Within DFT (PBEsol), Ga₃ScAl₂N₆ (P31m) ((0001) in-plane biaxial strain of +1%) is found to have an electron effective mass m* of 0.23 m0. When TiS2 (C2/m) at ambient pressure is measured, the volume is 39.12 Å³/atom (diffraction). TiS2 (I-42d) (at 1.5 GPa) was studied in GFN1-xTB (tight binding) (remark: doubtful: it relaxed to a cell whose proportions differ from the given one's by over 8%), where its cell volume per atom equals 20.5 A^3/atom. Within MS2, Hf₅CN₄ (R-3m) ((0001) in-plane biaxial strain of -1.2%) is found to have a density of states within about 0.2 eV of the Fermi energy of 0.285 states/eV per atom. A two-dimensional crystal of LaI₂ (in-plane ε_xx = ε_yy = +3.2%) was studied in DFT (PBEsol), where its nearest-neighbor distance averaged over all atoms equals 3.372 Å, its height difference Δz between the highest and lowest atoms equals 3.667 Å, its shortest bond length from I to its first coordination sphere equals 3.372 Å and its first-shell I bond distance (max.) equals 4.002 Å. Within GW (G0W0 from PBE), ordered Sc₀.₂₅Ga₀.₂₅Al₀.₅N (P-42m) is found to have a calculated energy band gap of 4.19 eV. ordered Ge₂.₅Si₀.₅N₄ (I-4) (+2% (001) biaxial strain, out-of-plane dimension fixed) was studied in HSE06@PBE, where its calculated min. direct gap equals 3.347 eV. Within PET-MAD-S 1.6 (machine-learned potential), ordered Zr₀.₅Ti₀.₅Si₀.₅Ge₀.₅ (Pm) is found to have an incompressibility of 126 GPa. Li₂AgCl₃ (C2/m) was studied in DFT (PBE), where its density equals 3.316 g/cc, its nearest-neighbor distance averaged over all atoms equals 2.604 Å, its unit-cell parameter a equals 6.543 Å, its cell length b equals 11.31 Å, its unit-cell edge length c equals 6.554 Å and its angle β between the conventional lattice vectors a and c equals 109.7 °. InPO₄ (P3₁21) (+3% [1-100]/[11-20] shear strain) was studied in r2SCAN meta-GGA, where its electron effective mass m* equals 0.49 m0. Within DFT (PBEsol), LiIn₃As₂Se₂ (P-4m2) is found to have a minimum optical phonon frequency ω_min at the Γ point (imaginary modes negative) of 43.22 cm-1. Measurements on SrTiO3 (cubic perovskite, Pm-3m) find a band gap of 3.25 eV. Within HSEsol, SrTiO₃ (Amm2) is found to have a calculated energy band gap of 3.42 eV. ordered RbBr₀.₇₅Cl₀.₂₅ (Pm-3m) was studied in HSEsol, where its calculated energy band gap equals 5.38 eV. Within DFT-LDA, Pb₂ZrSnO₆ (R3m) ((0001) in-plane biaxial strain of +0.8%) is found to have a cell volume per atom of 13.9 A^3/atom. Co₃PdGeSi₃ (R3) (-3.6% uniaxial strain parallel to [0001]) was studied in RPBE, where its calculated energy band gap equals 0.00 eV. Within r2SCAN meta-GGA, ordered Sn₀.₂Si₀.₈C (R3m) (remark: doubtful: it includes the strain energy of another functional's geometry) is found to have an enthalpy of formation of -0.02 eV/atom. Within LAK, CsH₂PO₄ (P2₁/m) (+1.12% [001]/[010] shear strain) is found to have a calculated min. direct gap of 5.867 eV. Within vdW-DF-C09, KLi2AuO2 (Imm2) (remark: doubtful: it relaxed to a cell whose proportions differ from the given one's by over 8%) is found to have a cell volume per atom of 14.6 A^3/atom. Within HSEsol, CaZnO₂ (R-3m) (external pressure of 12 GPa) is found to have a calculated min. direct gap of 5.348 eV. SnO (Pmn2₁) was studied in r²SCAN+SOC (remark: doubtful: it includes the strain energy of another functional's geometry), where its energy relative to the P4/nmm phase equals 81.57 meV/atom. Experimentally, unstrained HfSiO4 (I41/amd) has a highest zone-centre phonon of 1022 cm⁻¹ (powder, Raman spectroscopy). HfSiO₄ (P-6m2) ((0001) in-plane biaxial strain of -1.5%) was studied in DFT (PBEsol) (remark: without LO-TO splitting), where its maximum zone-center phonon frequency (no LO-TO splitting) equals 1183 cm-1. A sheet of NiO8Cl2 was studied in r2SCAN meta-GGA, where its E_vac − E_CBM equals 5.63 eV. Within DFT-LDA, WAs₂O₇ (P2₁/c) ((010) in-plane biaxial strain of +0.8%) is found to have a hole effective mass (harmonic mean over directions) of 2.091 m0, a strain energy E_s of 0.507 meV/atom and an average of the two in-plane principal stresses (tension taken as positive) of 0.941 GPa. Zr4Mo5Fe3 (C2/m) (+2% uniaxial strain along [010], other dimensions held) was studied in DFT (PBE), where its nearest-neighbor distance averaged over all atoms equals 2.749 Å, its shortest bond length from Fe to its first coordination sphere equals 2.572 Å and its first-shell Fe bond distance (max.) equals 2.661 Å. Within DFT (PBEsol), ErGa₂ (P6/mmm) ((10-10) in-plane biaxial strain of -1%) is found to have a magnetic moment per atom of 0.83 μ_B/atom. Within DFT (PBEsol), Co3Pt2Si10 (I4/mmm) (on the lattice of Co3Ni2Si10) is found to have a calculated energy band gap of 0.00 eV. Pb3Sb (Pm) was studied in DFT (PBEsol) (remark: doubtful), where its density of states within about 0.2 eV of the Fermi energy equals 0.480 states/eV per atom. ZnS (P6₃/mmc) was studied in PET-OMAD-S (machine-learned potential), where its total energy with respect to the P63mc structure (form 1) equals 292.4 meV/atom. Within DFT-LDA, HfWN₂ (P-6m2) (external pressure of 2 GPa) is found to have a calculated energy band gap of 0.00 eV. Measurements on unstrained Mn2V2O7 (alpha, triclinic, P-1) find an ordered moment of 5.19 μB (single crystal, for Mn, 4 K, single-crystal neutron diffraction refinement). beta-Mn2V2O7 (C2/m) (-1.2% uniaxial strain along [010]) was studied in vdW-DF, where its largest local spin magnetic moment μ_spin equals 4.383 μ_B, its strain energy E_s equals 0.437 meV/atom and its σ_uniaxial (tensile > 0) equals -0.888 GPa. Ni₂AuGe (Fm-3m) was studied in BLYP, where its cell volume per atom equals 14.7 A^3/atom. NaLi2F3 (I4/mmm) was studied in SevenNet-l3i5 (machine-learned potential), where its Voigt–Reuss–Hill shear modulus equals 32.47 GPa, its E_Hill equals 81.18 GPa, its second-order elastic constant C11 equals 98.48 GPa, its second-order elastic constant C12 equals 31.62 GPa, its second-order elastic constant C13 equals 31.93 GPa and its second-order elastic constant C33 equals 99.07 GPa. Within SevenNet-0 (machine-learned potential), Rh₂NiCu₂Al₅ (C2/m) is found to have a minimum optical phonon frequency ω_min at the Γ point (imaginary modes negative) of 79.59 cm-1.